GaAl₂AsS₃ (Pmm2) by HSE06 → theoretical band gap Eg 2.8 eV
CsRu₂As₂ (I4/mmm) by r2SCAN → theoretical band gap Eg 0.0 eV
TlBiS₂ (Fd3̄m) by HSE06 → theoretical band gap Eg 0.5 eV; vs experimental value: TlBiS2 (R-3m): band gap 0.4 eV
Y₂NiO₂ (I4/mmm) by r2SCAN → theoretical band gap Eg 0.0 eV
MgAl₃Te₄I (R3m) by HSE06 → theoretical band gap Eg 1.8 eV
KSrPd₂H₄ (P4/mmm) by r2SCAN → theoretical band gap Eg 0.0 eV
Ba₃NbSb₃O (Pnma) by HSE06 → theoretical band gap Eg 1.2 eV
YBi₂O₃Cl₃ (P2₁/m) by r²SCAN+D4 → theoretical band gap Eg 3.8 eV
CaCuScS₃ (Cmcm) by DD-r²SCANH with spin-orbit coupling → theoretical band gap Eg 2.0 eV
CaGeTe2 (R-3m) by HSE06 → theoretical band gap Eg 2.1 eV
ordered Cd₀.₅Zn₀.₅Se (R3m) by HSE06 → theoretical band gap Eg 1.7 eV; vs experimental value: Cd0.5Zn0.5Se (alloy, F-43m): band gap 2.1 eV (experimental value quoted from Adachi's 2009 compilation)
α-NaBH₄ (F4̄3m) by r2SCAN → theoretical band gap Eg 7.0 eV